With r2SCAN meta-GGA, we obtain for CoNiSi2 (Pmc21) (-0.5% biaxial strain in the (001) plane) a mean atomic volume of 11.6 Å3/atom. With MACE-MPA-0 (machine-learned potential), we obtain for mu-Ta7Fe6 a mean atomic volume of 14.7 Å3/atom. Calculations on BaPbTa2O6 (P4/mmm) (+1% biaxial strain in the (001) plane) with DFT (PBEsol) yield a mean atomic volume of 13.6 Å3/atom. With r2SCAN+D3(BJ), we obtain for C38H22 (P21/c) (at 2 GPa) a mean atomic volume of 9.0 Å3/atom. Measurements on C38H22 (P21/c) at ambient pressure find a volume of 10.64 Å³/atom (173 K, diffraction). With SOGGA, we obtain for LiAg2BiSe4 (I-4) a mean atomic volume of 26.2 Å3/atom. With DFT (PBEsol), we obtain for MnCo7 (Fm-3m) (at 3 GPa) a mean atomic volume of 10.2 Å3/atom. Calculations on BeSiN2 (Pca21) with PET-MAD-S 1.6 (machine-learned potential) yield a mean atomic volume of 8.5 Å3/atom. When BeSiN2 (Pna21) is measured, the volume is 8.36 Å³/atom (diffraction). With DFT-LDA, we obtain for HgSnSeTe (P63mc) (at 4.5 GPa) a mean atomic volume of 27.1 Å3/atom. With PET-OMat-S (machine-learned potential), we obtain for CrMnIrNi (Pmmm) (remark: not the ground state) a mean atomic volume of 12.4 Å3/atom. Calculations on Y2IrPd3 (R-3m) with r2SCAN+SOC yield a mean atomic volume of 18.4 Å3/atom. With MACE-MPA-0 (machine-learned potential), we obtain for Ag13In3 (Amm2) (+1% uniaxial strain along [100]) a mean atomic volume of 18.8 Å3/atom. With SevenNet-0 (machine-learned potential), we obtain for Mn9Cd3CN2 (P-3m1) a mean atomic volume of 13.0 Å3/atom. With OFR2, we obtain for Pb3SnHgTe5 (R3m) a mean atomic volume of 31.8 Å3/atom. Calculations on TiGe (P213) with DFT (PBEsol) yield a mean atomic volume of 15.9 Å3/atom. With DFT (PBEsol), we obtain for D022 VAl3 a mean atomic volume of 14.5 Å3/atom. Calculations on Cs2AuBi (Cmcm) with DFT (PBEsol) yield a mean atomic volume of 42.4 Å3/atom. With DFT (PBEsol), we obtain for Ca2Au2Ga3Al (Cm) (at 2 GPa) a mean atomic volume of 18.9 Å3/atom. Calculations on Al5PAs2Sb2 (I-4m2) with rSCAN yield a mean atomic volume of 24.8 Å3/atom. Calculations on FeNi12Ag3 (P4/mmm) with DFT (PBEsol) yield a mean atomic volume of 11.6 Å3/atom. Calculations on cubic perovskite RbCaH3 (+1.6% biaxial strain in the (001) plane) with PET-OMat-S (machine-learned potential) yield a mean atomic volume of 19.2 Å3/atom. In the lab, unstrained RbCaH3 (Pm-3m) shows a volume of 18.80 Å³/atom (diffraction). With r2SCAN meta-GGA, we obtain for TaNb4CrC3 (Cm) a mean atomic volume of 13.4 Å3/atom. With PET-OMat-S (machine-learned potential), we obtain for NbAlCo2 (Amm2) a mean atomic volume of 13.3 Å3/atom. With r2SCAN+rVV10, we obtain for Fe2S3N (Pm) a mean atomic volume of 12.0 Å3/atom. With HSE03, we obtain for Co2PtAl4 (Imm2) a mean atomic volume of 13.2 Å3/atom. With DFT (PBEsol), we obtain for ScPdCu3Ni (R3m) a mean atomic volume of 13.0 Å3/atom. Calculations on CdPb4Se5 (I4/mmm) (+1% biaxial strain in the (110) plane) with HSE06 hybrid DFT yield a mean atomic volume of 28.9 Å3/atom. Calculations on Sc4Ir3 (R-3m) with r2SCAN meta-GGA yield a mean atomic volume of 18.6 Å3/atom. Calculations on RbMg2Zn2Bi3 (R-3m) with PET-MAD-S 1.6 (machine-learned potential) yield a mean atomic volume of 31.0 Å3/atom. Calculations on NiGe (F-43m) with DFT (PBEsol) yield a mean atomic volume of 18.0 Å3/atom. In experiments on NiGe (Pnma), the volume is 13.40 Å³/atom (diffraction). Calculations on D03-ordered Fe3Al (-3.6% uniaxial strain along [111]) with DFT-LDA (remark: doubtful) yield a mean atomic volume of 10.4 Å3/atom. With r2SCAN meta-GGA, we obtain for TaP (P63mc) a mean atomic volume of 19.6 Å3/atom. Calculations on C5H5FIN (P21/m) with r2SCAN+D3(BJ) yield a mean atomic volume of 13.6 Å3/atom.